First-principles data

stannite-type CZTS; DFT-r2SCAN (remark: without LO-TO splitting); highest Γ-point phonon frequency: 349 cm-1; vs experiment: Cu2ZnSnS4 (I-4): highest zone-centre phonon = 352 cm⁻¹ (single crystal, polarised Raman scattering)
ZrPb (No. 63); HSE12s (remark: without LO-TO splitting); highest Γ-point phonon frequency: 190 cm-1
ordered Rb0.5Na0.5ZnAs (No. 164); GAM (remark: without LO-TO splitting); highest Γ-point phonon frequency: 213 cm-1
Sr3Zn4 (Immm); DFT-HSE06 (remark: without LO-TO splitting); highest Γ-point phonon frequency: 150 cm-1
Na3YP2O8 (C2/m); DFT-r2SCAN (remark: without LO-TO splitting); highest Γ-point phonon frequency: 1151 cm-1
Al2BP3 (No. 156), external pressure of 3 GPa; DFT-PBEsol (remark: without LO-TO splitting); highest Γ-point phonon frequency: 718 cm-1
V3Zn6Al2Ga (No. 12), -1.5% equibiaxial strain in (001); DFT-PBEsol (remark: without LO-TO splitting); highest Γ-point phonon frequency: 378 cm-1
NiCuAg3 (No. 8), external pressure of 16 GPa; EAM (force field) (remark: without LO-TO splitting); highest Γ-point phonon frequency: 232 cm-1
Sc2AgSn (Fm-3m); PET-OMat-S (machine-learned potential) (remark: without LO-TO splitting); highest Γ-point phonon frequency: 195 cm-1
CdHg2ZnTe4 (P-4m2); DFT-PBEsol (remark: without LO-TO splitting); highest Γ-point phonon frequency: 175 cm-1
Fe4ZrSi3 (No. 123); HISS (remark: without LO-TO splitting); highest Γ-point phonon frequency: 493 cm-1
BaNi2P2 (I4/mmm); optPBE-vdW (remark: without LO-TO splitting); highest Γ-point phonon frequency: 313 cm-1
barium diphosphate (No. 12), with the lattice vectors of Sr2P2O7; r2SCAN+D3(BJ) (remark: without LO-TO splitting); highest Γ-point phonon frequency: 1144 cm-1
CaLaAuZn (No. 216); DFT-r2SCAN (remark: without LO-TO splitting); highest Γ-point phonon frequency: 171 cm-1
ordered Cs1.5Rb0.5Te (No. 115), +0.75% equibiaxial strain in (001); r2SCAN+D3(BJ) (remark: without LO-TO splitting); highest Γ-point phonon frequency: 82 cm-1
ordered HgGe0.5Si0.5As2 (No. 82), -1% strain applied along the [001] axis; PET-OMat-S (machine-learned potential) (remark: without LO-TO splitting); highest Γ-point phonon frequency: 348 cm-1
L12 NiPt3; DFT-HSE06 (remark: doubtful; without LO-TO splitting); highest Γ-point phonon frequency: 201 cm-1
SrCrF6 (No. 166); DFT-PBEsol (remark: without LO-TO splitting); highest Γ-point phonon frequency: 617 cm-1
scandium digermanide (No. 63), +2.4% strain applied along the [001] axis; DFT-PBEsol (remark: without LO-TO splitting); highest Γ-point phonon frequency: 271 cm-1
Ba2Sr2AsSbI2 (P2/m); DFT-PBEsol (remark: without LO-TO splitting); highest Γ-point phonon frequency: 140 cm-1
δ-tungsten carbide, +2.4% strain applied along the [0001] axis; SevenNet-0 (machine-learned potential) (remark: without LO-TO splitting); highest Γ-point phonon frequency: 437 cm-1
NiAs-type AlP (P63/mmc), at 2 GPa; PET-OMat-S (machine-learned potential) (remark: without LO-TO splitting); highest Γ-point phonon frequency: 407 cm-1
CsBi2F7 (No. 65), +1.5% strain applied along the [001] axis; DFT-HSE06 (remark: without LO-TO splitting); highest Γ-point phonon frequency: 449 cm-1
potassium selenide (No. 62); r2SCAN+D4 (remark: without LO-TO splitting); highest Γ-point phonon frequency: 161 cm-1
Li4AgBr5 (No. 160); DFT-r2SCAN (remark: without LO-TO splitting); highest Γ-point phonon frequency: 366 cm-1
Zr2SSeTe2 (P3m1), at 1 GPa; HSE06+D3(BJ) (remark: without LO-TO splitting); highest Γ-point phonon frequency: 310 cm-1
CaCd2ZnTe4 (No. 160); DFT (LDA) (remark: without LO-TO splitting); highest Γ-point phonon frequency: 231 cm-1
CaGeF6 (Fm-3m), at 4 GPa; DFT-r2SCAN (remark: without LO-TO splitting); highest Γ-point phonon frequency: 715 cm-1
V2Mn3Al (No. 65), +1.6% strain applied along the [100] axis; PET-OMat-S (machine-learned potential) (remark: without LO-TO splitting); highest Γ-point phonon frequency: 385 cm-1
tin sesquioxide (No. 148), +2.4% equibiaxial strain in (0001); rVV10 (remark: without LO-TO splitting); highest Γ-point phonon frequency: 562 cm-1
Ir2CuNiAl4 (No. 21); DFT-r2SCAN (remark: without LO-TO splitting); highest Γ-point phonon frequency: 512 cm-1
Ba3Sc2Cu2O5Se2 (I4/mmm); SevenNet-0 (machine-learned potential) (remark: without LO-TO splitting); highest Γ-point phonon frequency: 650 cm-1